First-principles data

## AuCuFe2O4 [P-6m2, hexagonal], ε_biax = -2.4% in the (0001) plane
LAK results
density of states within about 0.2 eV of the Fermi level: 0.162 states/eV per atom
spin polarisation near the Fermi level: -48.26 %
largest spin moment on one atom: 4.118 μB

## Au5In2Bi2 [P-3m1, trigonal]
MS-B86bl results
volume: 22.9 Å³/atom

## Sc3NiZn2 [P4/mmm, tetragonal]
PET-OMat-S (machine-learned potential) results
elastic constant C44: 49.19 GPa
Poisson's ratio (Hill average): 0.291
longitudinal speed of sound in a polycrystal: 5.119 km/s
transverse speed of sound in a polycrystal: 2.778 km/s
elastic Debye temperature: 353.5 K

## Fe7Co [I4/mmm, tetragonal]
SevenNet-0 (machine-learned potential) results
elastic constant C44: 97.18 GPa
Poisson's ratio (Hill average): 0.290
longitudinal speed of sound in a polycrystal: 4.351 km/s
transverse speed of sound in a polycrystal: 2.365 km/s
elastic Debye temperature: 349.0 K

## AgSeO3 [P21/m, monoclinic]
hybrid DFT (HSE06) results
calculated band gap: 1.90 eV

## α-NiMoO4, ε_biax = +0.8% in the (100) plane
DFT (r2SCAN) results
remark: doubtful
electron effective mass: 1.96 m_e

## Hf4Mn2Fe3Co3 [C2/m, monoclinic]
MACE-MPA-0 (machine-learned potential) results
volume: 14.1 Å³/atom

## monoclinic Gd2O3 [C2/m, monoclinic]
MACE-MPA-0 (machine-learned potential) results
volume: 14.8 Å³/atom
observed: Gd2O3 (Ia-3): volume 15.70 Å³/atom (diffraction)

## Ag2AlF5 [Immm, orthorhombic]
DFT (PBEsol) results
formation energy: -2.25 eV/atom

## L12 NbCo3 [Pm-3m], +1.6% uniaxial strain along [001], other dimensions held
LDA+SOC results
density of states within about 0.2 eV of the Fermi level: 1.105 states/eV per atom
mean Fermi velocity: 2.451 10⁵ m/s

## Ba3NiO4 [R-3c], -0.5% biaxial strain in the (0001) plane
PET-OMat-S (machine-learned potential) results
volume: 19.1 Å³/atom

## VSi4C4Sn [Cm, monoclinic]
SevenNet-0 (machine-learned potential) results
remark: without LO-TO splitting
highest zone-center phonon: 824 cm-1